Simulation summary

At the a learned potential, quasi-harmonic to first order, on a structure that the potential relaxed and DFT didn't level, Ce3TiBi5 [P63/mcm] shows a MLIP-predicted c-axis CTE at 300 K of 17.7 10⁻⁶/K.
According to a learned potential, quasi-harmonic to first order, on a structure that the potential relaxed and DFT didn't, zirconium monogermanide [Cmcm] has a MLIP-predicted c-axis CTE at 300 K of 10.5 10⁻⁶/K.
According to a learned potential, quasi-harmonic to first order, on a structure that the potential relaxed and DFT didn't, calcium magnesium orthosilicate olivine has a MLIP-predicted c-axis CTE at 300 K of 10.8 10⁻⁶/K. In experiments on CaMgSiO4 (Pnma), the linear thermal expansion coefficient is 10.8 10⁻⁶/K (monticellite).
At the a learned potential, quasi-harmonic to first order, on a structure that the potential relaxed and DFT didn't level, HoScB4 [Pmmm] shows a MLIP-predicted c-axis CTE at 300 K of 7.2 10⁻⁶/K.
According to a learned potential, quasi-harmonic to first order, on a structure that the potential relaxed and DFT didn't, Hf2NbZn [Fm-3m] has a MLIP-predicted c-axis CTE at 300 K of 9.0 10⁻⁶/K.
According to a learned potential, quasi-harmonic to first order, on a structure that the potential relaxed and DFT didn't, Sr3BAsO3 [P6_3/mmc] has a MLIP-predicted c-axis CTE at 300 K of 15.7 10⁻⁶/K.
According to a learned potential, quasi-harmonic to first order, on a structure that the potential relaxed and DFT didn't, TaIrSi [Pnma] has a MLIP-predicted c-axis CTE at 300 K of 6.4 10⁻⁶/K.
According to a learned potential, quasi-harmonic to first order, on a structure that the potential relaxed and DFT didn't, Ho2AlSi2 [P4/mbm] has a MLIP-predicted c-axis CTE at 300 K of 5.3 10⁻⁶/K.
At the PET-MAD, quasi-harmonic to first order, on a structure that the potential relaxed and DFT didn't level, ThAs [Fm-3m] shows a MLIP-predicted c-axis CTE at 300 K of 8.1 10⁻⁶/K.
According to a learned potential, quasi-harmonic to first order, on a structure that the potential relaxed and DFT didn't, Y2MgRh [Fm-3m] has a MLIP-predicted c-axis CTE at 300 K of 13.2 10⁻⁶/K.
At the a learned potential, quasi-harmonic to first order, on a structure that the potential relaxed and DFT didn't level, BaZn2Ge2O7 [Cmcm] shows a MLIP-predicted c-axis CTE at 300 K of 12.8 10⁻⁶/K.
According to a learned potential, quasi-harmonic to first order, on a structure that the potential relaxed and DFT didn't, Zr5Ir3C [P6_3/mcm] has a MLIP-predicted c-axis CTE at 300 K of 14.8 10⁻⁶/K.
At the a learned potential, quasi-harmonic to first order, on a structure that the potential relaxed and DFT didn't level, Y3Si [Pnma] shows a MLIP-predicted c-axis CTE at 300 K of 10.2 10⁻⁶/K.
According to a learned potential, quasi-harmonic to first order, on a structure that the potential relaxed and DFT didn't, chromium(III) oxyhydroxide [Pmn2_1] has a MLIP-predicted c-axis CTE at 300 K of 5.5 10⁻⁶/K. In the lab, it shows a linear thermal expansion coefficient of 11 10⁻⁶/K (300 to 700 K, synchrotron X-ray diffraction).
At the a learned potential, quasi-harmonic to first order, on a structure that the potential relaxed and DFT didn't level, ScPdSn [P-62c] shows a MLIP-predicted c-axis CTE at 300 K of 6.4 10⁻⁶/K.
According to a learned potential, quasi-harmonic to first order, on a structure that the potential relaxed and DFT didn't, Pt2AlSbO8 [Imm2] has a MLIP-predicted c-axis CTE at 300 K of 2.5 10⁻⁶/K.
According to a learned potential, quasi-harmonic to first order, on a structure that the potential relaxed and DFT didn't, HoCoPd8 [P4/m] has a MLIP-predicted c-axis CTE at 300 K of 14.8 10⁻⁶/K.
According to a learned potential, quasi-harmonic to first order, on a structure that the potential relaxed and DFT didn't, LuCo6Ni6B6 [R-3m] has a MLIP-predicted c-axis CTE at 300 K of 5.3 10⁻⁶/K.
According to a learned potential, quasi-harmonic to first order, on a structure that the potential relaxed and DFT didn't, Pd2Al [Pnma] has a MLIP-predicted c-axis CTE at 300 K of 10.6 10⁻⁶/K.
At the a learned potential, quasi-harmonic to first order, on a structure that the potential relaxed and DFT didn't level, La3Ce2Ru3Al2 [I2_13] shows a MLIP-predicted c-axis CTE at 300 K of 7.2 10⁻⁶/K.
According to a learned potential, quasi-harmonic to first order, on a structure that the potential relaxed and DFT didn't, filled skutterudite BaOs4As12 has a MLIP-predicted c-axis CTE at 300 K of 7.4 10⁻⁶/K.
At the a learned potential, quasi-harmonic to first order, on a structure that the potential relaxed and DFT didn't level, Zr3Ni3Sb4 [I-43d] shows a MLIP-predicted c-axis CTE at 300 K of 10.5 10⁻⁶/K.
According to a learned potential, quasi-harmonic to first order, on a structure that the potential relaxed and DFT didn't, Co2BeSi [Fm-3m] has a MLIP-predicted c-axis CTE at 300 K of 9.2 10⁻⁶/K.
According to a learned potential, quasi-harmonic to first order, on a structure that the potential relaxed and DFT didn't, BaRh4Bi12 [Im-3] has a MLIP-predicted c-axis CTE at 300 K of 10.3 10⁻⁶/K.
At the a learned potential, quasi-harmonic to first order, on a structure that the potential relaxed and DFT didn't level, Tb3Pd4In [Im-3m] shows a MLIP-predicted c-axis CTE at 300 K of 16.1 10⁻⁶/K.
At the a learned potential, quasi-harmonic to first order, on a structure that the potential relaxed and DFT didn't level, calcite-type FeBO3 [R-3c] shows a MLIP-predicted c-axis CTE at 300 K of 11.1 10⁻⁶/K. As measured, it has a linear thermal expansion coefficient of 8 10⁻⁶/K (powder, 295 to 903 K, high-temperature X-ray diffraction).
According to a learned potential, quasi-harmonic to first order, on a structure that the potential relaxed and DFT didn't, Zr3Nb2Pb3As [P6_3/mcm] has a MLIP-predicted c-axis CTE at 300 K of 11.3 10⁻⁶/K.
According to a learned potential, quasi-harmonic to first order, on a structure that the potential relaxed and DFT didn't, LuIrBC [P4/nmm] has a MLIP-predicted c-axis CTE at 300 K of 4.2 10⁻⁶/K.
According to a learned potential, quasi-harmonic to first order, on a structure that the potential relaxed and DFT didn't, MoNiP2 [P63/mmc] has a MLIP-predicted c-axis CTE at 300 K of 10.5 10⁻⁶/K.
According to a learned potential, quasi-harmonic to first order, on a structure that the potential relaxed and DFT didn't, lanthanum metal [Fm-3m] has a MLIP-predicted c-axis CTE at 300 K of 4.3 10⁻⁶/K. In experiments on La (P63/mmc), the linear thermal expansion coefficient is 15 10⁻⁶/K (along c, 293 K).
According to a learned potential, quasi-harmonic to first order, on a structure that the potential relaxed and DFT didn't, BaPt4Sn12 [Im-3] has a MLIP-predicted c-axis CTE at 300 K of 9.8 10⁻⁶/K.
According to a learned potential, quasi-harmonic to first order, on a structure that the potential relaxed and DFT didn't, CaCo6Ni6B6 [R-3m] has a MLIP-predicted c-axis CTE at 300 K of 5.9 10⁻⁶/K.